Sr2Cu2NiO2S2 (I4/mmm): calculated and measured properties

Volume
- calculated, r²SCAN: 15.44 Å³/atom
- lab: 15.51 Å³/atom (diffraction)